## Ta [Im-3m]
RPBE results
cell volume per atom: 18.6 Å³ per atom
experimental value: volume = 18.01 Å³/atom (diffraction)

## TiSiO4 [I-4m2]
GGA-PBEsol results
static refractive index n(0) averaged over directions: 2.241
linear birefringence (e-ray index minus o-ray index): 0.067

## rock-salt NbC [Fm-3m], at 5 GPa
MEAM (force field) results
remark: without LO-TO splitting
highest optical phonon frequency at Γ: 533 cm⁻¹
experimental value: NbC (Fm-3m) at ambient pressure: zone-centre TO phonon = 17 THz (zone-centre optical mode, TO and LO not distinguished)

## TiF2 [Fm-3m]
GGA-PBEsol results
cell volume per atom: 11.0 Å³ per atom
experimental value: volume = 11.42 Å³/atom (diffraction)